Computed values

At the HSE06 level, a (100) slab of Pb2SnSeTe2 (Imm2, orthorhombic) (film 8.9 angstroms in thickness) shows a calculated band gap of 1.03 eV. According to HSE06@PBE, a (100) slab of Mg3SSe2 (I-4m2, tetragonal) (film 4.1 angstroms in thickness) has a calculated band gap of 4.08 eV. According to PBEsol, α-Si3N4 (P31c, trigonal) has a lattice constant a of 7.774 Å and a lattice constant c of 5.635 Å. Experiment gives Si3N4 (P31c) a = 7.759, c = 5.613 Å (α). According to r2SCAN+D3(BJ), Pd3P2S8 (P-3m1, trigonal) has a formation energy of -0.45 eV/atom. At the LDA level, a (11-20) slab of InGa2Al2Sb5 (R3m, rhombohedral) (film 8.9 angstroms in thickness) shows an electron affinity of 4.10 eV. At the PET-OMAD-S (machine-learned potential) level, a neutral vacancy on the copper sublattice (VCu) (5-fold site) in BaCu3Ga4 (P4/mmm, tetragonal) (relative to the pure elements, supercell of 32 atoms) shows a formation energy of 0.21 eV. At the PBE0@PBE level, KAgSiO3 (C2/c, monoclinic) shows a calculated smallest direct gap of 3.900 eV. According to LDA, a (010) slab of CoPtAl2 (Pmc21, orthorhombic) (film 5.2 angstroms in thickness) has a density of states within about 0.2 eV of the Fermi level of 0.655 states/eV per atom. According to PBEsol, a (110) slab of CaYAsS (P4/mmm, tetragonal) (film 11.4 angstroms in thickness) has an electron affinity of 3.73 eV. At the revPBE level, Mg5ZnO6 (C2/m, monoclinic) shows a formation energy of -2.38 eV/atom. At the PBE level, a (010) slab of Zr6CN5 (Cmmm, orthorhombic) (film 20.6 angstroms in thickness) (remark: doubtful: it includes the strain energy of another functional's geometry) shows a surface energy of 1.29 J/m2. At the r2SCAN level, Si8C7Ge (Pm) shows a density of states within about 0.4 eV of the Fermi level of 0.065 states/eV per atom. According to PW91, a (110) slab of ordered Ta0.5Nb0.5C (P4/mmm, tetragonal) (film 6.6 angstroms in thickness) (remark: doubtful) has a density of states within about 0.2 eV of the Fermi level of 0.419 states/eV per atom. According to GLLB-SC, the (100) surface of TeSe (C2) (22.0 Å film) has a calculated band gap of 1.18 eV. As measured, bulk Se0.5Te0.5 (alloy, P3121) has an optical gap of 0.75 eV (approximate, nominal composition, optical absorption). At the PBE+D3(BJ) level, a neutral O interstitial in TiS2 (P-3m1) (27-atom cell) shows a density of states within about 0.4 eV of the Fermi level of 0.176 states/eV per atom. According to PBE+D3, a (0001) slab of beta-Sn3N4 (film 8.7 angstroms in thickness) has a work function of 5.71 eV. At the r2SCAN+rVV10 level, the (100) surface of NiAl (C2/m) (21.4 Å film) (remark: doubtful: it includes the strain energy of another functional's geometry) shows a surface energy of 2.35 J/m2. According to PBEsol, Sb substituting for Se in MnSe (C2/m) (under +2% of biaxial strain in the (11-20) plane, 1 in 18) (remark: doubtful) has a net spin moment of the cell of 0.006 μB and a largest spin moment on one atom of 4.084 μB. According to PBE, a (100) slab of alpha-cristobalite SiO2 (P41212, tetragonal) (film 5.0 angstroms in thickness) has an ionization energy of 8.82 eV. In the lab, SiO2 (amorphous) shows an ionisation energy of 9.4 eV. At the SevenNet-l3i5+D3(BJ) (machine-learned potential) level, Zn2PI (R3m, rhombohedral) shows a formation energy of -0.40 eV/atom. At the MACE-MPA-0 (machine-learned potential) level, SrSnS3 (Pnma, orthorhombic) shows a formation energy of -1.09 eV/atom. According to rev-vdW-DF2, PbGeO2 (Pc, monoclinic) has a volume of 17.8 Å³/atom. At the PBE level, a neutral vacancy on the tin sublattice (VSn) (site 1 of 2) in SnGeSiN4 (Pm, monoclinic) (cell size N_atoms = 28) shows a net spin moment of the cell of 4 μB and a largest spin moment on one atom of 0.285 μB. At the PBEsol level, ZnSiAsBi (R3m, rhombohedral) shows a density of states within about 0.2 eV of the Fermi level of 0.056 states/eV per atom. According to r2SCAN, a neutral gallium antisite on the phosphorus site (GaP) (next to 3 Al and 1 Ga) in ordered Ga0.5Al0.5P (R3m, rhombohedral) (cell size N_atoms = 28) has a net spin moment of the cell of 2 μB and a largest spin moment on one atom of 0.286 μB. According to MS2, LaNi2As2 (Cmme, orthorhombic) has a density of states within about 0.4 eV of the Fermi level of 0.461 states/eV per atom. At the HSE06 level, a (001) slab of rock-salt SrS (film 12.1 angstroms in thickness) shows an ionization energy of 5.17 eV. At the HSE06 level, a neutral antimony antisite on the indium site (SbIn) (next to 1 As and 3 Sb) in In2Ga3As3Sb2 (Cm, monoclinic) (cell size N_atoms = 30) (remark: doubtful) shows a net spin moment of the cell of 0.494 μB and a largest spin moment on one atom of 0.061 μB. According to HSE06@PBE, an ultrathin sheet of alpha-GeSe (Pnma, orthorhombic) (1 ML) has an electron affinity of 3.17 eV. In experiments on GeSe (Pnma), the electron affinity is 4.27 eV (ionisation energy less the band gap). According to r2SCAN+SOC, a (010) slab of LiAuAsCl (Pmmn, orthorhombic) (film 11.9 angstroms in thickness) has a density of states within about 0.2 eV of the Fermi level of 0.199 states/eV per atom. According to PBE, substitutional tungsten (WMo) in Mo (Im-3m, cubic) (1 out of 32) has a density of states within about 0.4 eV of the Fermi level of 0.652 states/eV per atom. According to r2SCAN, a neutral indium antisite on the aluminum site (InAl) (next to 4 As) in Al3InPAs3 (Pm, monoclinic) (relative to the pure elements, supercell of 32 atoms) (remark: doubtful: it includes the strain energy of another functional's geometry) has a formation energy of 0.73 eV.